| Formula | Space group | System | experiment | Method | Remark | Result |
|---|---|---|---|---|---|---|
| Mg<sub>2</sub>Zn<sub>2</sub>Se<sub>3</sub>Te | No. 156 | - | - | PET-OMat-S (machine-learned potential) | - | bulk elastic modulus 45 GPa |
| Ta<sub>3</sub>Ir<sub>4</sub>Co | No. 123 | - | - | r2SCAN | - | enthalpy of formation -0.46 eV/atom |
| Mg<sub>2</sub>PbZnTe<sub>4</sub> | No. 6 | - | - | TM | - | 50th-percentile optical transition energy 3.985 eV |
| KAgCl3 | R-3c | started as R-3c | - | SCAN+rVV10 | - | enthalpy of formation -1.30 eV/atom |
| Li<sub>3</sub>AgY<sub>4</sub>Se<sub>8</sub> | No. 164 | - | - | r2SCAN | - | bulk elastic modulus 47 GPa |
| delafossite copper gallium oxide | - | +0.75% uniaxial strain parallel to [11-20] | CuGaO2 (Pna21): optical gap 1.47 eV (at an unstated temperature, by diffuse reflectance, on a powder) | HSE06 | - | calculated direct band gap 3.770 eV; energy difference ΔE with respect to the unstrained lattice 0.338 meV/atom; longitudinal stress in uniaxial tension (+) or compression (−) 1.557 GPa |
| Pd<sub>2</sub>Pt<sub>6</sub>Ga | No. 44 | - | - | LDA | - | electronic density of states near the Fermi level (within about 0.2 eV) 1.025 states/eV per atom |
| Nb<sub>6</sub>GaSn | No. 200 | - | - | r2SCAN | - | mass per unit volume 8.642 g/cm³; ⟨d<sub>NN</sub>⟩ 2.637 Å; lattice parameter along the a axis 5.233 Å; average distance from the Sn site to its 12 nearest neighbors 2.943 Å |
| In<sub>2</sub>Ga<sub>2</sub>N<sub>2</sub>AsSb | No. 5 | - | - | PBEsol | - | electronic density of states near the Fermi level (within about 0.2 eV) 0.079 states/eV per atom |
| FeCo8 | I4/mmm | -1% uniaxial strain along [110] | - | r2SCAN | - | electronic density of states near the Fermi level (within about 0.2 eV) 0.676 states/eV per atom; near-E<sub>F</sub> spin polarization -62.66 %; largest atomic spin magnetic moment 2.864 μB |
| CaYCo<sub>2</sub>Ga | No. 44 | - | - | MACE-MPA-0 (machine-learned potential) | - | G<sub>H</sub> 34.19 GPa; Young's modulus (Voigt–Reuss–Hill average) 89.20 GPa; VRH Poisson's ratio 0.304; aggregate compressional wave velocity V<sub>P</sub> 4.654 km/s; isotropic aggregate V<sub>S</sub> 2.468 km/s; Debye temperature from elastic wave velocities 309.2 K |
| Be<sub>3</sub>CdMg<sub>3</sub>S<sub>7</sub> | No. 160 | - | - | PET-OMAD-S (machine-learned potential) | without LO-TO splitting | highest phonon wavenumber at q = 0 (without LO–TO splitting) 622 cm^-1 |